{"formula": "tetragonal ordered ZnS0.5Se0.5", "sg": "P-4m2, #115", "case": "+2.4% biaxial strain in the (001) plane", "xc": "r2SCAN", "unit cell dimension a [Å]": 4.004, "c-axis lattice parameter [Å]": 10.72, "density ρ [g/cm^3]": 4.673, "avg. NN distance rNN [Å]": 2.399, "shortest S nearest-neighbour distance [Å]": 2.368, "distance from S to its farthest first-shell neighbor [Å]": 2.369}
{"formula": "CuAu-ordered GaAlAs2", "sg": "P-4m2", "case": "at 1 GPa", "xc": "PBEsol", "unit cell dimension a [Å]": 3.996, "c-axis lattice parameter [Å]": 5.638, "density ρ [g/cm^3]": 4.548, "avg. NN distance rNN [Å]": 2.445, "shortest As nearest-neighbour distance [Å]": 2.445, "distance from As to its farthest first-shell neighbor [Å]": 2.445}
{"formula": "monoclinic YAuSe2", "sg": "C2/m, #12", "xc": "PBEsol", "unit cell dimension a [Å]": 7.287, "lattice parameter b [Å]": 4.204, "c-axis lattice parameter [Å]": 8.071, "density ρ [g/cm^3]": 6.246, "avg. NN distance rNN [Å]": 2.499, "∠(a, c) of the conventional cell [deg]": 107.4}
{"formula": "hexagonal BaPtZn", "sg": "P6_3/mmc, #194", "case": "-1% uniaxial strain along [11-20]", "xc": "r2SCAN", "unit cell dimension a [Å]": 4.444, "c-axis lattice parameter [Å]": 9.206, "density ρ [g/cm^3]": 8.462, "avg. NN distance rNN [Å]": 2.843, "shortest Pt nearest-neighbour distance [Å]": 2.554, "distance from Pt to its farthest first-shell neighbor [Å]": 2.558}
{"formula": "rhombohedral ordered ScSi0.5Ge0.5Se3", "sg": "R3, #146", "case": "-1.5% biaxial strain in the (0001) plane", "xc": "r2SCAN+D3(BJ)", "unit cell dimension a [Å]": 6.427, "c-axis lattice parameter [Å]": 20.10, "density ρ [g/cm^3]": 4.603, "avg. NN distance rNN [Å]": 2.386, "shortest Sc nearest-neighbour distance [Å]": 2.708, "distance from Sc to its farthest first-shell neighbor [Å]": 2.745}
{"formula": "Li2PtO3", "sg": "C2/m", "case": "+0.75% uniaxial strain along [100]", "xc": "r2SCAN", "unit cell dimension a [Å]": 5.234, "lattice parameter b [Å]": 8.961, "c-axis lattice parameter [Å]": 5.072, "density ρ [g/cm^3]": 7.649, "avg. NN distance rNN [Å]": 2.055, "shortest Pt nearest-neighbour distance [Å]": 2.027, "observed": "Li2PtO3 (C2/m): a = 5.184 Å (on the paper's own axes)"}
{"formula": "tetragonal ordered Ga0.2Al0.8Sb", "sg": "I-4, #82", "xc": "r2SCAN", "unit cell dimension a [Å]": 9.754, "c-axis lattice parameter [Å]": 6.169, "density ρ [g/cm^3]": 4.450, "avg. NN distance rNN [Å]": 2.667}
{"formula": "rhombohedral Ga5N3As2", "sg": "R3m, #160", "case": "at 5 GPa", "xc": "r2SCAN", "unit cell dimension a [Å]": 3.447, "c-axis lattice parameter [Å]": 43.29, "density ρ [g/cm^3]": 6.044, "avg. NN distance rNN [Å]": 2.049, "shortest Ga nearest-neighbour distance [Å]": 1.914, "distance from Ga to its farthest first-shell neighbor [Å]": 2.348}